Computed values

Task: estimate the BLYP result for PtF4 (I41md).
Answer: volume 14.1 Å³ per atom
In experiments on PtF4 (Fdd2), the volume is 12.71 Å³/atom (293 K, diffraction).

Task: estimate the PBEsol result for LuNi4Ga2Al (R-3m) ((10-10)-plane biaxial strain: -1%).
Answer: volume 13.4 Å³ per atom

Q: What does PET-OMAD-S (machine-learned potential) give for Rh6SnPb (Cm)?
A: The volume is 15.1 Å³ per atom.

Task: estimate the PET-OMat-S (machine-learned potential) result for Y4Au2ZnGa (R-3m).
Answer: volume 23.3 Å³ per atom

Task: estimate the LDA result for CrCo4Ga3 (P4/mmm) (pressure: 16 GPa).
Answer: volume 10.4 Å³ per atom

Task: estimate the PBEsol result for Nb4W5 (I4/mmm) (+3.6% [110] uniaxial strain).
Answer: volume 16.6 Å³ per atom

Q: What does PET-OMat-S (machine-learned potential) give for Ta3Co2Ga3 (P-62m)?
A: The volume is 15.3 Å³ per atom.

Task: estimate the r2SCAN result for Hf2Ti2Al3 (P6/mmm).
Answer: volume 17.5 Å³ per atom

Q: What does PBEsol give for Ta5Ru (C2/m)?
A: The volume is 16.8 Å³ per atom.

Q: What does SevenNet-l3i5 (machine-learned potential) give for Mn3Fe3Pt2Ni4 (P2/m) (remark: doubtful: it relaxed to a cell whose proportions differ from the given one's by over 8%)?
A: The volume is 12.2 Å³ per atom.

Q: What does PET-OMat-S (machine-learned potential) give for ZrAl2 (P6222)?
A: The volume is 19.2 Å³ per atom.

Q: What does PBEsol give for TlAsP2S6 (P21)?
A: The volume is 23.5 Å³ per atom.

Task: estimate the PBEsol result for sphalerite-type CdSe (+2.25% [111] uniaxial strain).
Answer: volume 28.2 Å³ per atom
When unstrained CdSe (P63mc) is measured, the volume is 28.05 Å³/atom (diffraction).

Task: estimate the r2SCAN result for PtAu2AgIn2 (R3m).
Answer: volume 21.2 Å³ per atom

Task: estimate the PET-OMAD-S (machine-learned potential) result for In7GaAs4Bi4 (Pm) (-1% [010] uniaxial strain).
Answer: volume 31.9 Å³ per atom

Task: estimate the EAM (force field) result for Au2Al (C2/c).
Answer: volume 17.1 Å³ per atom

Q: What does PBEsol give for Pd8CuNiIn6 (I4/mmm)?
A: The volume is 15.9 Å³ per atom.

Q: What does r²SCAN+D3(BJ) give for VWS3Se (P3m1)?
A: The volume is 18.3 Å³ per atom.

Q: What does PBEsol give for Ca2CrNbO6 (C2/m)?
A: The volume is 11.3 Å³ per atom.

Task: estimate the PET-OMat-S+D3(BJ) (machine-learned potential) result for Au2N4TeSe (P-1) (P-1 ordering, 67% unlike pairs) (remark: doubtful: it relaxed to a cell whose proportions differ from the given one's by over 8%).
Answer: volume 25.3 Å³ per atom

Q: What does r²SCAN+D3(BJ) give for C6H11Cl3O2 (P21/c) (pressure: 4 GPa)?
A: The volume is 8.4 Å³ per atom.
Experiment gives C6H11Cl3O2 (P21/c) at ambient pressure a volume of 11.18 Å³/atom (203 K, diffraction).

Q: What does r2SCAN give for Sc3InAlN5 (R3m)?
A: The volume is 11.1 Å³ per atom.

Q: What does MACE-MPA-0 (machine-learned potential) give for U2Mn3Si (P63/mmc)?
A: The volume is 14.8 Å³ per atom.

Task: estimate the PET-OMAD-S (machine-learned potential) result for BaSr2Ti3O9 (P4/mmm) ((100)-plane biaxial strain: +1%).
Answer: volume 12.2 Å³ per atom

Q: What does rVV10 give for C2I4O2Pt2 (C2/c) ((001)-plane biaxial strain: -1.5%)?
A: The volume is 28.0 Å³ per atom.

Q: What does PBEsol give for Cu2ZnSnSe3Te (Cm)?
A: The volume is 24.0 Å³ per atom.

Q: What does HISS give for UNi2Al3 (P6/mmm) (remark: not the ground state; doubtful)?
A: The volume is 15.9 Å³ per atom.

Task: estimate the GAM result for TiCuSiP (P4/nmm).
Answer: volume 12.3 Å³ per atom

Q: What does SevenNet-l3i5 (machine-learned potential) give for Ag2CuPO4 (P1)?
A: The volume is 13.4 Å³ per atom.

Q: What does PBEsol give for Cs2AuBi (Cmcm)?
A: The volume is 42.4 Å³ per atom.

Task: estimate the r²SCAN+D3(BJ) result for RuO4 (C2/c) (at 1 GPa).
Answer: volume 13.8 Å³ per atom

Q: What does PBEsol give for Sc5HfN5 (C2/m)?
A: The volume is 12.3 Å³ per atom.